PBE run on RuNiBi2 [P-3m1], (0001)-plane biaxial strain: +1.6% finished: strain perpendicular to the (0001) plane = -1.401 %
rigid-ion Morse (force field) run on Ba3ZrTi2O9 [Pmm2], +2% uniaxial strain along [001], other dimensions held (remark: doubtful) finished: E_strain = 4.483 meV atom⁻¹, uniaxial stress (tension positive) = 5.089 GPa
r2SCAN run on Ag3Bi2SbSe6 [P-3m1] (remark: doubtful: the gap is so narrow that the bands may be inverted) finished: electron band mass = 0.18 m_e
PET-OMat-S (machine-learned potential) run on Hg2ZnTe3 [C2], (100)-plane biaxial strain: +1% (remark: without LO-TO splitting) finished: highest-frequency Γ mode without LO–TO splitting = 181 cm-1
PBEsol run on Nb2TiWO8 [Cm], [001] axis strained by +1.5%, remaining dimensions unchanged finished: density of states N(E) averaged over approximately E_F ± 0.4 eV = 0.350 states/eV per atom, uniaxial stress (tension positive) = 3.935 GPa
SevenNet-0 (machine-learned potential) run on Cu2CoSnS4 [Fmm2], [001] axis strained by +3%, remaining dimensions unchanged finished: E_strain = 4.202 meV atom⁻¹, uniaxial stress (tension positive) = 2.271 GPa
PBEsol run on SrCu2S2 [I4/mmm], with the lattice vectors of BaCu2S2 finished: bulk modulus = 59 GPa
r2SCAN run on MoAs2 [C2/m] finished: mean atomic volume = 17.0 A^3/atom; vs expt.: MoAs2 (C2): volume 16.77 Å³/atom (diffraction)
PBE run on ScCrGe [Pnma] finished: mean atomic volume = 16.9 A^3/atom
CHGNet 0.3.0 (machine-learned potential) run on MnCoB4 [Pmm2] finished: mean atomic volume = 7.8 A^3/atom
PBEsol+U run on ilmenite-type MnSnO3, pressure: 3 GPa finished: magnetic moment = 0.00 μ_B/atom
PET-OMat-S (machine-learned potential) run on Si2AlMo2N5 [R3m] finished: formation energy = -0.49 eV per atom
PBEsol run on YTaCu2Si4 [P4mm] finished: formation energy = -0.44 eV per atom
vdW-DF-C09 run on TiNbN2 [P-6m2] finished: calculated band gap = 0.00 eV
HSE06@PBE run on ordered Sn0.125Si0.875 [Pm], (001)-plane biaxial strain: -1% finished: calculated band gap = 0.71 eV
PBE run on Na2PtO3 [Fddd], (001)-plane biaxial strain: -2% finished: mean atomic volume = 11.3 A^3/atom; vs expt.: unstrained Na2PtO3 (Fddd): volume 11.17 Å³/atom (diffraction)
r2SCAN run on Ti4PtNi3Si4 [Pm], (001)-plane biaxial strain: +2.4% finished: mean atomic volume = 13.8 A^3/atom
PBE run on ordered In0.75Ga0.25As [Cm] finished: average distance from the As site to its 4 nearest neighbors = 2.635 Å
LDA run on ordered Ge0.2Si0.8C [I-4], uniaxial strain ∥ [110]: -2% finished: mean atomic volume = 10.2 A^3/atom
AM05 run on AgAsO2 [C2/m] finished: mean atomic volume = 15.3 A^3/atom
PBEsol run on FeSi-type RuSi (remark: doubtful: it includes the strain energy of another functional's geometry) finished: formation energy = -0.67 eV per atom; vs expt.: RuSi (phase not stated): formation enthalpy -84.5 kJ/mol (298 K)
SevenNet-l3i5 (machine-learned potential) run on LaBiAl2O6 [P4/mmm] finished: wavenumber of the lowest-lying optical phonon at the Brillouin zone centre (negative if imaginary) = -128.8 cm-1
PBEsol run on NbW3CN3 [Cm] finished: mass per unit volume = 11.88 g cm⁻³, average nearest-neighbor distance ⟨d_NN⟩ = 1.971 Å, unit-cell edge length a = 13.21 Å, cell parameter along the b axis = 3.035 Å, c-axis length = 5.316 Å, cell angle beta (conventional cell) = 113.6 deg
PBE run on Si2CO6 [C2], uniaxial strain ∥ [010]: +1% finished: unit-cell edge length a = 7.663 Å, cell parameter along the b axis = 4.928 Å, c-axis length = 5.122 Å, mass per unit volume = 2.819 g cm⁻³, average nearest-neighbor distance ⟨d_NN⟩ = 1.496 Å, shortest center-to-vertex distance in the O coordination polyhedron = 1.396 Å